Calculations on a (301)-oriented surface of ZnLiPSe4 [I-4] with r²SCAN+rVV10 yield a surface energy γ of 0.41 J/m^2.
Calculations on Al2CdSiN4 [Cmc21] with HSE06 yield a calculated band gap of 3.61 eV.
With the Boltzmann equation for a metal (on r²SCAN's electron-phonon coupling, with PBEsol's spin-orbit correction), we obtain for Hf2TaBe2Ge2 [Immm] (spin-orbit: if heavy) a r2SCAN electron-phonon resistivity at room temperature, SOC-corrected where applicable of 19.48 micro-ohm cm, an electrical resistivity due to phonon scattering at room temperature in the direction of highest conductivity (r²SCAN plus any spin-orbit coupling correction) of 13.40 micro-ohm cm, a ratio of worst-direction to best-direction resistivity in r2SCAN, after any SOC correction of 3.40, an electron λ_mfp (300 K, r2SCAN, any SOC correction applied) of 11.1 nm, a Drude scattering time τ at room temperature of 19.5 fs and a r2SCAN square-wire resistivity ρ (w = 8 nm, T = 300 K, any SOC correction included) of 25.3 micro-ohm cm.
Calculations on calcite-type AlBO3 [R-3c] with HSE06 yield an average volume per atom of 7.9 A^3/atom. Experimentally, it has a volume of 7.91 Å³/atom (diffraction).
With r²SCAN+rVV10, we obtain for Ga2CuLi [Fm-3m] a formation energy per atom of -0.19 eV/atom.
With PBEsol, we obtain for CoZrP [Pnma] a density ρ of 7.41 g/cm³, a decomposition energy ΔE_d (compound minus competing phases) of -103 meV atom⁻¹ and a density of states at the Fermi level of 0.15 per eV per atom.
With r²SCAN+rVV10, we obtain for SnTiCl6 [R3] a rigidity modulus of 13 GPa and a modulus of elasticity in tension of 32 GPa.
With r²SCAN, we obtain for GaNaTe2 [Pna21] a formation energy per atom of -0.71 eV/atom.
With r²SCAN, we obtain for Ti3B2N2 [R-3m] a formation energy per atom of -1.56 eV/atom.
Calculations on V6BiLuLa4O24 [C2] (temperature: 300) with HSE06 yield a κ_L,c (300 K, BTE, HSE06) of 1.43 W/(m·K).
Calculations on Sm4Si2O7Te3 [I41/amd] with r²SCANh yield a formation energy per atom of -2.93 eV/atom.
With r²SCAN, we obtain for Cs5SiBiAs2 [P21/m] a density ρ of 4.46 g/cm³, a decomposition energy ΔE_d (compound minus competing phases) of 18 meV atom⁻¹ and an atomization energy per atom of 2.33 eV/atom.